Task: estimate the MACE-MPA-0 (machine-learned potential) result for cubic Laves phase YIr2 (-1% biaxial strain in the (001) plane).
Answer: volume 18 Å³ per atom
Experiment gives unstrained YIr2 (Fd-3m) a volume of 17.58 Å³/atom (diffraction).

Task: estimate the PBEsol result for Ni4N in Pm-3m (+0.5% biaxial strain in the (110) plane).
Answer: volume 10 Å³ per atom

Q: What does PBE give for KNaGeF6 in F-43m (-0.5% biaxial strain in the (001) plane)?
A: The volume is 16 Å³ per atom.

Q: What does PBE give for Au4PbGeP4 in Amm2?
A: The volume is 21 Å³ per atom.

Q: What does PBEsol give for Na5LiSe6 in P-62m (-1.6% uniaxial strain along [001])?
A: The volume is 24 Å³ per atom.

Task: estimate the PBEsol result for VNbSiN in R3m (at 1.5 GPa).
Answer: volume 12 Å³ per atom

Q: What does r²SCAN give for MoSi2-type Hf2Cu?
A: The volume is 18 Å³ per atom.
When it is measured, the volume is 18.64 Å³/atom (diffraction).

Q: What does revPBE give for wurtzite CuCl in P63mc (-1.6% uniaxial strain along [1-100])?
A: The volume is 22 Å³ per atom.
In the lab, unstrained CuCl (P63mc) shows a volume of 21.25 Å³/atom (diffraction).

Task: estimate the MACE-MPA-0+D3(BJ) (machine-learned potential) result for K2ClBr in R-3m (-3% biaxial strain in the (0001) plane).
Answer: volume 32 Å³ per atom

Task: estimate the PET-OMAD-S+D3(BJ) (machine-learned potential) result for WSSe in P-6m2 (at 3 GPa).
Answer: volume 17 Å³ per atom

Q: What does PBEsol give for Ta3CN2 in Pmm2?
A: The volume is 11 Å³ per atom.

Task: estimate the PBE result for Nd5Ni6In11 in Cmmm.
Answer: volume 22 Å³ per atom

Q: What does PET-OMAD-S (machine-learned potential) give for AgCo4InS8 in F-43m (at 4 GPa)?
A: The volume is 16 Å³ per atom.

Q: What does PET-OMat-S (machine-learned potential) give for In4SbAs3 in P3m1?
A: The volume is 31 Å³ per atom.

Q: What does PBEsol give for Y2CrN2O2 in P-6m2 (at 3 GPa)?
A: The volume is 12 Å³ per atom.

Q: What does CHGNet 0.3.0 (machine-learned potential) give for SnZnPF in P4/mmm?
A: The volume is 19 Å³ per atom.

Task: estimate the MACE-MPA-0+D3(BJ) (machine-learned potential) result for In4S3Te3 in Cm (-1% biaxial strain in the (100) plane).
Answer: volume 26 Å³ per atom

Task: estimate the PET-OMat-S (machine-learned potential) result for KLaTi2O6 in P4/mmm (-1.5% biaxial strain in the (100) plane).
Answer: volume 12 Å³ per atom

Task: estimate the PBEsol result for Sc2GaN3 in I4/mmm.
Answer: volume 11 Å³ per atom

Q: What does PBE+U give for Mn6BiO8 in Fm-3m?
A: The volume is 16 Å³ per atom.

Task: estimate the LDA result for ZrTiN2 in R-3m.
Answer: volume 10 Å³ per atom

Q: What does PBE give for TiSiO4 in C2?
A: The volume is 19 Å³ per atom.

Task: estimate the r²SCAN result for W3GeSi5 in Fmm2 (-1% uniaxial strain along [001]).
Answer: volume 14 Å³ per atom

Task: estimate the PBE result for SiMoTa2O8 in P-4m2.
Answer: volume 10 Å³ per atom

Q: What does PET-OMat-S (machine-learned potential) give for C15 ScFe2?
A: The volume is 14 Å³ per atom.
When it is measured, the volume is 14.53 Å³/atom (diffraction).

Task: estimate the PBEsol result for B2 HgMn.
Answer: volume 17 Å³ per atom
In experiments on it, the volume is 18.21 Å³/atom (diffraction).

Task: estimate the LDA result for In2NP in P-4m2.
Answer: volume 20 Å³ per atom

Task: estimate the PBE result for Al3N2Sb in P3m1.
Answer: volume 16 Å³ per atom

Task: estimate the PET-OMAD-S (machine-learned potential) result for Sc2GaAl3N6 in C2/m (C2/m order with 43% unlike pairs).
Answer: volume 10 Å³ per atom

Q: What does PET-OMAD-S (machine-learned potential) give for Hg2SSe in Cm (+1.2% biaxial strain in the (001) plane)?
A: The volume is 27 Å³ per atom.

Task: estimate the r²SCAN result for MgZnSSe in P3m1 (+1% biaxial strain in the (0001) plane).
Answer: volume 23 Å³ per atom

Task: estimate the r2SCAN+D3(BJ) result for Ge11C in P3m1.
Answer: volume 21 Å³ per atom